{"formula": "GaCsSe3(010) surface", "sg": "P21/c", "case": "film thickness 12.8 Å", "expt.": "GaCsSe3 (P21/c): optical gap = 2.17 eV (at an unstated temperature, by diffuse reflectance, on a powder)", "xc": "PBE0@PBE", "calculated E_g [eV]": 3.6}
{"formula": "RuO2", "case": "thin (100)-oriented layer, around 9 Å in thickness", "xc": "DFT (PBEsol)", "cell parameter a [Å]": 3.094, "b-axis lattice constant [Å]": 4.466, "mean distance to the closest neighbouring atom [Å]": 1.911, "thickness excluding van der Waals radii [Å]": 8.637}
{"formula": "Al2GaEuAs", "sg": "P3m1", "xc": "MACE-MPA-0 (machine-learned potential)", "formation energy [eV atom⁻¹]": -0.4}
{"formula": "MoTiTe4", "sg": "P-6m2", "case": "neutral Te antisite on the Mo site (TeMo), simulation box of 24 atoms", "xc": "rev-vdW-DF2", "D(E) averaged from about 0.4 eV below to about 0.4 eV above E_F [states/eV per atom]": 0.659}
{"formula": "CSi11", "sg": "C2", "xc": "MACE-MPA-0 (machine-learned potential)", "V/N [A^3/atom]": 18}
{"formula": "AlGaP2(010) surface", "sg": "Pmc21", "case": "film thickness 13.4 Å", "xc": "r2SCAN meta-GGA", "ionization energy [eV]": 5.8}
{"formula": "CdMgSTe(11-20) surface", "sg": "P3m1", "case": "film thickness 4.3 Å", "xc": "HSE06@PBE", "ionization energy [eV]": 6.6}
{"formula": "GeIn2Te4", "sg": "R-3m", "case": "two-dimensional structure, 1 monolayer", "xc": "DFT-LDA", "E_vac − E_F [eV]": 5.3}
{"formula": "AlGaSc2O6", "sg": "R3", "case": "Sn at the Al position (SnAl), substituted fraction x = 1/4", "xc": "DFT (PBEsol)", "substitutional energy [eV]": 5.9}
{"formula": "LuScSi2O7", "sg": "C2", "xc": "DFT (PBEsol)", "longitudinal sound velocity v_l (polycrystalline) [km s⁻¹]": 7.121, "polycrystalline transverse sound velocity [km s⁻¹]": 3.727, "elastic Debye temperature θ_D [K]": 542.3}
{"formula": "AlTaHfC", "sg": "P-3m1", "xc": "r2SCAN meta-GGA", "D(E) averaged from about 0.4 eV below to about 0.4 eV above E_F [states/eV per atom]": 0.308}
{"formula": "In2AgLi2", "sg": "R3m", "xc": "r2SCAN meta-GGA", "theoretical density [g/cm3]": 6.135, "mean distance to the closest neighbouring atom [Å]": 2.830, "cell parameter a [Å]": 4.739, "length of lattice vector c [Å]": 14.67, "Li–neighbour distance averaged over the 8 closest atoms [Å]": 2.924, "Ag–neighbour distance averaged over the 8 closest atoms [Å]": 2.869}
{"formula": "Hf2TiC3", "sg": "Immm", "xc": "WC", "remark": "doubtful: it includes the strain energy of another functional's geometry", "mixing enthalpy with respect to Fm-3m TiC and Fm-3m HfC [meV atom⁻¹]": 49.16}
{"formula": "Ga3PAs2", "sg": "Imm2", "xc": "PET-MAD-S 1.6 (machine-learned potential)", "V/N [A^3/atom]": 22}
{"formula": "TaScO4(100) surface", "sg": "Cmmm", "case": "film thickness 6.7 Å", "xc": "DFT (PBEsol)", "γ_surf [J/m²]": 1.5}
{"formula": "ZnBeO2", "sg": "P3m1", "case": "B at the Be position (BBe), substituted fraction x = 1/9", "xc": "PET-OMat-S (machine-learned potential)", "substitutional energy [eV]": 2.7}